We ran PBEsol+SOC on cubic Bi$_3$FeO in Pm$\bar{3}$m (in the unit cell of Bi$_3$GaO) and found that its calculated band gap is 0.00 eV.

In experiments on Al0.25Ga0.75N (alloy, P63mc), the band gap is 3.95 eV (film, 106 nm, 300 K, spectroscopic ellipsometry). When cubic ordered Al$_{0.25}$Ga$_{0.75}$N in P$\bar{4}$3m is calculated with DFT-LDA, the calculated band gap is 2.47 eV.

We ran HSE06 hybrid DFT on orthorhombic Mo$_2$CSi in Pmm2 and found that its calculated band gap is 0.00 eV.

When tetragonal BaInN in P4/nmm is calculated with optB86b-vdW, the calculated band gap is 0.00 eV.

When trigonal SnTiSSe$_3$ in P3m1 is calculated with HSE06+D3(BJ), the calculated band gap is 0.46 eV.

We ran rev-vdW-DF2 on monoclinic FrKBrCl in P2/m and found that its calculated band gap is 3.96 eV.

We ran r2SCAN meta-GGA on rhombohedral SrClBr in R$\bar{3}$m (+0.5% equibiaxial strain in (11$\bar{2}$0)) and found that its calculated band gap is 5.29 eV.

We ran DD-r²SCANH+SOC on triclinic Cs$_2$InBiIBr$_5$ in P1 (remark: doubtful: the k-mesh, or the interpolation on it, may be too coarse) and found that its calculated band gap is 0.37 eV.

When orthorhombic MoRu$_7$ in Fmm2 is calculated with r²SCAN+D3(BJ), the calculated band gap is 0.00 eV.

When triclinic Ge$_2$AsPSe$_2$ in P$\bar{1}$ is calculated with r²SCAN+D3(BJ), the calculated band gap is 0.69 eV.

We ran HSEsol on trigonal ordered Ba$_{0.5}$Ca$_{0.5}$ZnGe in P$\bar{3}$m1 and found that its calculated band gap is 0.00 eV.

We ran HSE06 hybrid DFT on hexagonal Zr$_3$Ag$_2$PdAl$_3$ in P$\bar{6}$2m and found that its calculated band gap is 0.00 eV.

When trigonal RaMgPH in P3m1 (+1% equibiaxial strain in (0001)) is calculated with HSEsol, the calculated band gap is 2.56 eV.

We ran HSEsol on Zr2Pt2PbSi in R3m and found that its calculated band gap is 1.22 eV.

We ran HSE06 hybrid DFT on hexagonal lanthanum indate in P6$_3$/mmc (-3% strain along [11$\bar{2}$0], no Poisson relaxation) and found that its calculated band gap is 3.76 eV.

We ran mTASK on AgLiHgSiTe4 in I-4 and found that its calculated band gap is 1.27 eV.